DFT results

greenockite (CdS), neutral S monovacancy (V_S), supercell of 36 atoms
functional: PBEsol
calculated max. energy gap near EF: 1.669 eV
calculated HOMO-LUMO gap: 1.669 eV
measured: undoped CdS (P63mc): band gap = 2.42 eV (bulk)

As5Ga6P [P3m1, trigonal]
functional: HSE06
calculated max. energy gap near EF: 1.580 eV
calculated HOMO-LUMO gap: 1.580 eV

GeSc4Te7 [P-3m1, trigonal], substitutional Sb impurity at the Te site (Sb_Te) (site 4 of 4), substituted fraction x = 1/21
functional: rev-vdW-DF2
calculated max. energy gap near EF: 0.239 eV
calculated HOMO-LUMO gap: 0.000 eV

Hf2GeSiO8 [I-4m2], Ta substituting for Ge, 1 in 4
functional: HSE06
calculated max. energy gap near EF: 4.678 eV
calculated HOMO-LUMO gap: 1.368 eV
total spin moment ms of the cell: 1 Bohr magnetons
maximum spin magnetic moment on a single atom: 0.251 Bohr magnetons

zinc blende CSn
functional: AM05
calculated max. energy gap near EF: 0.809 eV
calculated HOMO-LUMO gap: 0.809 eV

AlAs
functional: WC
calculated max. energy gap near EF: 1.455 eV
calculated HOMO-LUMO gap: 1.455 eV
measured: band gap = 2.17 eV (298 K)

WMoSSe3 [P3m1]
functional: revPBE
calculated max. energy gap near EF: 0.802 eV
calculated HOMO-LUMO gap: 0.802 eV

t-HfO2, (001) biaxial strain, ε∥ = +1%
functional: HSE06@PBE
calculated max. energy gap near EF: 6.317 eV
calculated HOMO-LUMO gap: 6.317 eV
measured: unstrained HfO2 (phase not stated): band gap = 5.8 eV (approximate)

ZnGaPS [R3m]
functional: PBEsol
calculated max. energy gap near EF: 1.764 eV
calculated HOMO-LUMO gap: 1.764 eV

CaF7HSr3 [Amm2, orthorhombic], neutral F monovacancy (V_F) (site 2 of 5), supercell of 24 atoms
functional: HSE06@PBE
calculated max. energy gap near EF: 3.476 eV
calculated HOMO-LUMO gap: 1.551 eV
total spin moment ms of the cell: 1 Bohr magnetons
maximum spin magnetic moment on a single atom: 0.032 Bohr magnetons

Sn2ZrTiO6 [R3m], In substituting for Zr, 1 in 4
functional: r2SCAN
calculated max. energy gap near EF: 2.294 eV
calculated HOMO-LUMO gap: 0.000 eV

Ge3Si3N8 [P-6]
functional: r2SCAN
calculated max. energy gap near EF: 3.767 eV
calculated HOMO-LUMO gap: 3.767 eV

AuLaO2 [R-3m, rhombohedral], substitutional Ni impurity at the Au site (Ni_Au), 25% Ni substitution
functional: HSE06
remark: doubtful
calculated max. energy gap near EF: 1.392 eV

defect chalcopyrite In2Se4Zn, neutral Zn monovacancy (V_Zn), 35-atom supercell at -1% (001) epitaxial strain
functional: PBE
remark: doubtful: the moment doesn't fit the electron count, so bands are partly filled on this k-mesh
calculated max. energy gap near EF: 0.905 eV
calculated HOMO-LUMO gap: 0.000 eV
measured: undoped In2Se4Zn (I-4): band gap = 1.82 eV

cubic RbCdF3 [Pm-3m], neutral F vacancy, 40-atom cell
functional: PBE
remark: doubtful: the moment doesn't fit the electron count, so bands are partly filled on this k-mesh
calculated max. energy gap near EF: 2.511 eV
calculated HOMO-LUMO gap: 0.000 eV

InO3Sc [R-3, rhombohedral]
functional: HSEsol
calculated max. energy gap near EF: 4.732 eV
calculated HOMO-LUMO gap: 4.732 eV

Zn2SSe [P3m1], P substituting for S (site 4 of 4), 25% P
functional: PBEsol
calculated max. energy gap near EF: 0.538 eV
calculated HOMO-LUMO gap: 0.000 eV

Mg4HfTiO8 [P2221], neutral O vacancy (site 1 of 4), 28-atom cell
functional: B3LYP
calculated max. energy gap near EF: 3.153 eV
calculated HOMO-LUMO gap: 2.026 eV

theta-Al2O3
functional: PBE0
calculated max. energy gap near EF: 7.238 eV
calculated HOMO-LUMO gap: 7.238 eV
measured: band gap = 7.4 eV (θ)

CrGaO3 [R3c, rhombohedral], substitutional Ge impurity at the Ga site (Ge_Ga), 25% Ge substitution
functional: HSE06
calculated max. energy gap near EF: 3.866 eV
calculated HOMO-LUMO gap: 0.000 eV
total spin moment ms of the cell: 12.92 Bohr magnetons
maximum spin magnetic moment on a single atom: 3.242 Bohr magnetons

cubic O3SrTi
functional: LDA
calculated max. energy gap near EF: 1.685 eV
calculated HOMO-LUMO gap: 1.685 eV
measured: band gap = 3.2 eV (bulk)

MoSe8W3 [Imm2, orthorhombic], neutral Se monovacancy (V_Se) (site 4 of 4), supercell of 24 atoms
functional: r2SCAN
calculated max. energy gap near EF: 0.395 eV
calculated HOMO-LUMO gap: 0.395 eV

MgMnO3 [R-3, rhombohedral], neutral Mg monovacancy (V_Mg), supercell of 40 atoms
functional: PBEsol
remark: doubtful: the moment doesn't fit the electron count, so bands are partly filled on this k-mesh
calculated max. energy gap near EF: 1.258 eV
calculated HOMO-LUMO gap: 0.000 eV

CdHg6Se2Te5 [R3m, rhombohedral], substitutional Sb impurity at the Te site (Sb_Te) (site 5 of 5), 20% Sb substitution
functional: PBEsol
calculated max. energy gap near EF: 0.283 eV
calculated HOMO-LUMO gap: 0.000 eV

Cd2HgZnS4 [P3m1], As substituting for S (next to 3 Cd and 1 Hg), 6.25% As
functional: HSE06
remark: doubtful
calculated max. energy gap near EF: 1.189 eV
total spin moment ms of the cell: 0.000 Bohr magnetons
maximum spin magnetic moment on a single atom: 0.000 Bohr magnetons

Sb2Te3, 2D sheet
functional: SCAN
calculated max. energy gap near EF: 0.776 eV
calculated HOMO-LUMO gap: 0.776 eV

Cu7InO4 [P2/m, monoclinic], neutral O monovacancy (V_O) (3-fold site), supercell of 24 atoms
functional: PBE
calculated max. energy gap near EF: 0.450 eV
calculated HOMO-LUMO gap: 0.450 eV

BeNaSb [P6_3/mmc, hexagonal], (0001) biaxial strain, ε∥ = -1.6%
functional: AM05
calculated max. energy gap near EF: 0.724 eV
calculated HOMO-LUMO gap: 0.724 eV

ScAl3N4 [Pm-3m], neutral N vacancy (next to 6 Al), 32-atom cell
functional: PBE+D2
calculated max. energy gap near EF: 2.176 eV
calculated HOMO-LUMO gap: 0.000 eV

AlIn3N4 [Cm, monoclinic]
functional: PBE0
calculated max. energy gap near EF: 2.135 eV
calculated HOMO-LUMO gap: 2.135 eV

YScInN3 [P3m1], Pb substituting for In, 1 in 4
functional: HSE06
remark: doubtful: the run may have ended in a false, metastable or unconverged electronic or spin state
calculated max. energy gap near EF: 1.253 eV
calculated HOMO-LUMO gap: 0.000 eV
total spin moment ms of the cell: 0.000 Bohr magnetons
maximum spin magnetic moment on a single atom: 0.000 Bohr magnetons

CdI2-type HfS2, (0001) biaxial strain, ε∥ = -3%
functional: PBE+D3(BJ)
calculated max. energy gap near EF: 0.553 eV
calculated HOMO-LUMO gap: 0.553 eV
measured: unstrained HfS2 (1T layered, P-3m1): band gap = 2.0 eV